Computed values

compound & space group & system & experiment & functional & remark & volume [Å³ per atom] \\
\hline
In6CN2 & C2/m, #12 & - & - & r2SCAN & - & 17 \\
FeCo2Ni & I-4m2, #119 & under biaxial strain of -0.8% in the (001) plane & - & SevenNet-0 (machine-learned potential) & - & 11 \\
stannite Cu2CdSiTe4 & I-42m, #121 & - & - & LDA & - & 27 \\
C3H9In & P42/n, #86 & at p = 4.5 GPa & C3H9In (P42/n) at ambient pressure: volume 10.27 Å³/atom (100 K, diffraction) & HSE06+D3(BJ) & - & 8 \\
CdLi2SiTe4 & I-42m & - & - & vdW-DF-cx & - & 31 \\
TiSnTaS6 & P3m1, #156 & - & - & rVV10 & - & 21 \\
ordered In0.625Ga0.375As & Pmm2, #25 & - & - & SevenNet-l3i5 (machine-learned potential) & - & 27 \\
cubic LaCuO3 & - & - & LaCuO3 (P4/mmm): volume 11.59 Å³/atom (diffraction) & LDA & - & 11 \\
Zr3NbAl2C2 & P-3m1, #164 & P-3m1 site ordering, fraction of unlike pairs = 0% & - & MACE-MPA-0 (machine-learned potential) & - & 17 \\
C6H6Te6 & P21/c, #14 & - & - & rVV10 & - & 19 \\
Sn9Si2C & P3m1, #156 & - & - & MACE-MPA-0 (machine-learned potential) & - & 29 \\
TaNbPt & Fmmm & - & - & SevenNet-l3i5 (machine-learned potential) & doubtful: it relaxed to a cell whose proportions differ from the given one's by over 8% & 18 \\
La3YSc2O6 & C2/m, #12 & - & - & r2SCAN & - & 20 \\
Mg2HfTiIr2Zn2 & P-4m2 & - & - & PBEsol & - & 16 \\
Mg3SnSi2O8 & C2/m, #12 & under biaxial strain of -1% in the (100) plane & - & SevenNet-0 (machine-learned potential) & - & 12 \\
AuAgCu2In2 & P3m1, #156 & - & - & PBEsol & - & 16 \\
GaAlSTeSe & P1, #1 & under biaxial strain of -0.5% in the (100) plane & - & SevenNet-0+D3(BJ) (machine-learned potential) & - & 25 \\
dhcp Al & - & under biaxial strain of +1.5% in the (0001) plane & unstrained Al (Fm-3m): volume 16.41 Å³/atom (diffraction) & MS2 & - & 17 \\
C18H12CuS12 & P-1 & - & volume 12.90 Å³/atom (293 K, diffraction) & r²SCAN+rVV10 & - & 12 \\
SrPt4Bi6 & C2/c, #15 & - & - & MACE-MPA-0 (machine-learned potential) & - & 28 \\
Mg2GdPd & I4/mmm & - & - & LDA+U & doubtful: it relaxed to a cell whose proportions differ from the given one's by over 8% & 19 \\
B6As5Sb & Cm & - & - & CHGNet 0.3.0 (machine-learned potential) & - & 15 \\
V3Al2C2N3 & R3m, #160 & - & - & r2SCAN & - & 9 \\
PdNO2F6 & Cmmm & - & - & r²SCAN+D3(BJ) & - & 12 \\